Calculated properties

According to HSE06 hybrid DFT, the cubic SiGe(110)/chalcopyrite MgGeP2(110) heterointerface (remark: not checked against measurements) has an electron barrier from MgGeP2 into SiGe of 0.13 eV.

According to r2SCAN+rVV10, cubic YIr2(111) on a tetragonal MgF2(101) substrate (remark: this method failed a lab check: work of separation) has a work of separation W_sep of 0.98 J/m2.

At the r2SCAN meta-GGA level, Ni6RuPt5 [Immm, no. 71] shows an electric field gradient asymmetry η at the ruthenium nucleus of 0.03.

According to r2SCAN with HSE06 band edges, a native Ba interstitial in BaHf2O5 [C2/m, no. 12] (in the growth that favours it most) (remark: further charges may be stable) has a defect formation energy E^f for a mid-gap Fermi level of 0.45 eV.

According to r2SCAN meta-GGA, Au2InGa [C2/m] has an electric field gradient Vzz at Au of -1.26 ×10²¹ V/m², an electric field gradient asymmetry η at the gold nucleus of 0.72, a magnitude of the Au quadrupole coupling constant of 16.7 MHz and a highest pure quadrupole resonance frequency of gold of 9.03 MHz.

According to r2SCAN+U+rVV10, Co(O2)F2 [P2/c, no. 13] has an energy spacing ΔE between the α- and β-spin valence-band tops of 0.00 eV.

At the r2SCAN meta-GGA level, the Mössbauer signal from 189Os nuclei in Fr2OsO2F4 [C2/m, no. 12] shows a δ(Os) relative to the ¹⁸⁹Ir source of -0.19 mm/s, an Os quadrupole coupling constant of -34.07 mm/s, an electric field gradient Vzz at Os of -47.8 ×10²¹ V/m² and an electric field gradient asymmetry η at the osmium nucleus of 0.02.

According to r2SCAN+U with HSE06's shift, amorphous Si40La37Al23 oxide (remark: a learned potential made the glass) has a calculated Tauc gap of 5.975 eV and a refractive index (633 nm) of 1.760.

At the r2SCAN meta-GGA level, Pd7PtAg4 [P-1, no. 2] shows an electric field gradient Vzz at Pt of -6.49 ×10²¹ V/m² and an electric field gradient asymmetry η at the platinum nucleus of 0.19.

At the HSE06+SOC level, holes in the valence band of ZnAl4As4Se [R3m, no. 160] shows a (PF/τ)_max (300 K) of 4.1 ×10¹⁰ W/(m K² s), a (PF/τ)_max (600 K) of 16 ×10¹⁰ W/(m K² s) and a (PF/τ)_max (900 K) of 32 ×10¹⁰ W/(m K² s).

According to r2SCAN+U+rVV10 shifted to the HSE06 gap, BiFe2Cl8 [C2/m, no. 12] has a long-wavelength limit of the optical refractive index n∞ of 3.93, a photon energy hν at the 10 per micron onset of direct absorption of 0.28 eV and an ideal PCE at 0.5 μm absorber thickness (direct transitions only) of 0.2 %.

According to r2SCAN meta-GGA, SrAg2SiS4 [I222] has a square root of the a-axis mean-square displacement of Si at 298 K of 0.091 Å, an RMS atomic displacement (Si, b axis, 298 K) of 0.097 Å, an rms thermal displacement of Si atoms parallel to c at 298 K of 0.098 Å, a square root of the a-axis mean-square displacement of S at 298 K of 0.105 Å, an RMS atomic displacement (S, b axis, 298 K) of 0.111 Å and an rms thermal displacement of S atoms parallel to c at 298 K of 0.121 Å.

At the r2SCAN meta-GGA level, SrRuO3 [R-3c, no. 167] shows a spin-wave stiffness coefficient of 504 meV Å² and an exchange stiffness constant of 6.7 pJ/m. Experimentally, SrRuO3 (Pnma) has a spin stiffness of 94.2 meV Å² (at 10 K, by inelastic neutron scattering, on coaligned single crystals).

According to r2SCAN meta-GGA, LaPtZn2Ge [Imm2, no. 44] has an electric field gradient Vzz at Pt of 11.0 ×10²¹ V/m² and an electric field gradient asymmetry η at the platinum nucleus of 0.36.

According to r2SCAN+rVV10, K4Ce3HfS8 [R-3m, no. 166] has an avg. Bader vol. (K) of 20.9 Å³, an avg. Bader vol. (Ce) of 20.8 Å³, an avg. Bader vol. (Hf) of 13.4 Å³ and an avg. Bader vol. (S) of 32.7 Å³.

At the r2SCAN meta-GGA level, the 189Os Mössbauer spectrum of Rb5OsO6 [C2/m] shows an Os quadrupole coupling constant of 14.07 mm/s, an electric field gradient Vzz at Os of 19.8 ×10²¹ V/m² and an electric field gradient asymmetry η at the osmium nucleus of 0.09.